Task: estimate the r2SCAN+rVV10 result for stannite CdCu2GeTe4 (at 2 GPa).
Answer: volume 27.2 A^3/atom

Task: estimate the DFT-r2SCAN result for ordered MgSn0.5Si0.5N2 (I-42m, #121) (at 15 GPa).
Answer: unit-cell parameter a 4.403 Å, lattice parameter c 9.209 Å, mass density 4.677 g/cc, average nearest-neighbour interatomic distance 1.837 Å, shortest Si–neighbor distance in the first coordination shell 1.731 Å and distance from silicon to the furthest atom in its first coordination sphere 1.731 Å

Task: estimate the AM05 result for AlCuHf (P4/nmm, #129).
Answer: near-Fermi-level density of states (DOS, window half-width ≈ 0.2 eV) 0.658 states/eV per atom

Q: What does r2SCANh give for Sb2Se2Te (R3m, #160) (-3% uniaxial strain along [0001])?
A: The calculated smallest direct gap is 0.576 eV.

Task: estimate the PBEsol+DMFT result for NbTiGe (Ima2, #46).
Answer: largest long-lived d-shell local moment in the paramagnetic state 0.119 μB, largest unscreened (instantaneous) d-shell local moment 1.751 μB and quasiparticle mass renormalization 1.145

Task: estimate the DFT-PBEsol result for MgCu2Ga2S5 (Cm).
Answer: B0 79 GPa

Task: estimate the PET-OMat-S (machine-learned potential) result for ScGaAl2N4 (Cmmm) (at 8 GPa).
Answer: mean κ_lat (T = 300 K) 15.32 W/(m·K) and orientation-averaged phonon thermal conductivity at room temperature for isotopically pure material 15.42 W/(m·K)

Q: What does DFT-PBEsol give for Y2C3N6 (C2/m, #12)?
A: The calculated electronic band gap is 2.36 eV.

Q: What does CHGNet 0.3.0 (machine-learned potential) give for CrTi4 (I4/m, #87) (+3% biaxial strain in the (001) plane)?
A: The strain energy per atom is 7.092 meV per atom and the average of the two in-plane principal stresses (tension taken as positive) is 2.314 GPa.

Task: estimate the DFT-PBEsol result for PdRhTi4 (P4/mmm, #123) (-2% biaxial strain in the (001) plane).
Answer: lowest Γ-point phonon frequency excluding acoustic modes (imaginary reported as negative) 102.5 cm-1

Q: What does DFT (LDA) give for NiIrCaP2 (I-4m2, #119)?
A: The near-Fermi-level density of states (DOS, window half-width ≈ 0.2 eV) is 0.598 states/eV per atom.

Task: estimate the DFT (LDA) result for GaCo2Sc3 (P4/mmm, #123).
Answer: near-Fermi-level density of states (DOS, window half-width ≈ 0.2 eV) 0.635 states/eV per atom, spin polarisation in the vicinity of the Fermi level 12.61 % and largest local spin magnetic moment μ_spin 0.304 μB

Task: estimate the PET-OMAD-S (machine-learned potential) result for CaSn2Se3 (P-3m1).
Answer: C44 44.88 GPa, isotropic Poisson ratio (VRH) 0.284, speed of sound (longitudinal, polycrystalline) 4.078 km/s, aggregate shear-wave velocity VS 2.238 km/s and Debye temperature from elastic constants 249.6 K

Task: estimate the DFT (LDA) result for Ru2PtTi (P4/mmm, #123).
Answer: E_form -0.48 eV per atom

Task: estimate the HSE06+D3(BJ) result for ordered InTe0.5Se0.5 (P1, #1) (remark: doubtful: it relaxed to a cell whose proportions differ from the given one's by over 8%).
Answer: volume 27.4 A^3/atom

Task: estimate the PET-OMat-S (machine-learned potential) result for Ti4GePN2 (P-6m2, #187).
Answer: arithmetic mean of the Voigt and Reuss shear moduli 95.22 GPa, Young's modulus (Voigt–Reuss–Hill average) 241.4 GPa, C11 268.1 GPa, C12 102.7 GPa, C13 135.7 GPa and C33 279.7 GPa

Q: What does PET-OMAD-S (machine-learned potential) give for WLuO4 (P2/c, #13) (at 5 GPa) (remark: without LO-TO splitting)?
A: The highest phonon wavenumber at q = 0 (without LO–TO splitting) is 793 cm-1.

Task: estimate the DFT-r2SCAN result for RbLi2BiBr3Cl3 (P1) (+1% biaxial strain in the (100) plane).
Answer: unit-cell parameter a 6.792 Å, b 6.877 Å, lattice parameter c 9.022 Å, mass density 3.319 g/cc, average nearest-neighbour interatomic distance 2.693 Å and shortest Rb–neighbor distance in the first coordination shell 3.279 Å

Task: estimate the r2SCAN+rVV10 result for SrAl2O4 (strontium aluminate) (Ama2, #40).
Answer: E_form -3.35 eV per atom
Experimentally, SrAl2O4 (P21) has a formation enthalpy of -2325 kJ/mol (298 K, Barin's thermochemical tables).

Q: What does DFT-HSE06 give for AlIn2P3 (Cm, #8)?
A: The volume is 20.7 A^3/atom.

Task: estimate the PET-OMAD-S+D3(BJ) (machine-learned potential) result for ordered Mg0.4Hg0.6Se0.6Te0.4 (R3m, #160) (+3% biaxial strain in the (0001) plane).
Answer: strain energy per atom 12.06 meV per atom and average of the two in-plane principal stresses (tension taken as positive) 2.155 GPa

Task: estimate the DFT-PBEsol result for CuCdBa (P-6m2, #187) (remark: without LO-TO splitting).
Answer: highest phonon wavenumber at q = 0 (without LO–TO splitting) 141 cm-1

Task: estimate the DFT (LDA) result for ZnMg2As2 (P3m1, #156) (-1.5% biaxial strain in the (0001) plane).
Answer: strain energy per atom 4.243 meV per atom and average of the two in-plane principal stresses (tension taken as positive) -2.396 GPa

Task: estimate the HSE03+SOC result for Rh2IrRuCa4N4 (Fmmm, #69).
Answer: volume 16.0 A^3/atom